NiMnRh2O6 (No. 146) | r2SCAN+U | shear modulus μ 101 GPa | E 263 GPa
HfMnSb (No. 194) | r2SCAN | r²SCAN magnetocrystalline anisotropy field 1.9 T | κ (magnetic hardness, r2SCAN) 1.25 | upper limit of (BH)_max in r2SCAN 75 kJ/m³ | r2SCAN saturation magnetization μ_0M_s 0.61 T
Yb2AlTaO6 (No. 225) | HSE06 | calculated bandgap 2.35 eV
chalcopyrite CuGaTe2 (No. 122), temperature: 300, doping: 20 | scattering in proportion to the density of states in r2SCAN with spin-orbit coupling | Seebeck coefficient at 300 K and an electron concentration of 10²⁰ cm⁻³ with a scattering rate proportional to the density of states -10 μV K⁻¹ | thermoelectric power for 10²⁰ holes/cm³ at 300 K in the DOS scattering model 46 μV K⁻¹
Na2Ag2F9 (No. 12) | r2SCAN | atomic volume 12.7 A^3/atom
LiFeO2 (Pnnm), transition: Néel | r2SCAN+U fit to orders, mean field | mean-field T_N from exchange constants fitted to magnetic orderings 809 K
FePd2Au (No. 123) | r2SCAN | formation energy per atom -0.16 eV/atom
Li2TeO4 (No. 74) | PBE | atomic volume 11.4 A^3/atom [experimental value: Li2TeO4 (P4122): volume 10.82 Å³/atom (diffraction)]
beta-ThCl4 | r2SCAN+rVV10 | atomic volume 27.0 A^3/atom [experimental value: volume 26.98 Å³/atom (diffraction)]
MoSb2O6 (No. 2) | r2SCANh | magnetic moment 0.00 Bohr magnetons per atom
V2SiO4 (Fd-3m) | r2SCAN+U | density 4.61 g cm⁻³ | signed distance to the hull of all other phases (positive above) -43 meV/atom
MgV8O9 (No. 12) | r2SCAN | energy change from FM to the most stable non-FM ordering -387 meV per magnetic atom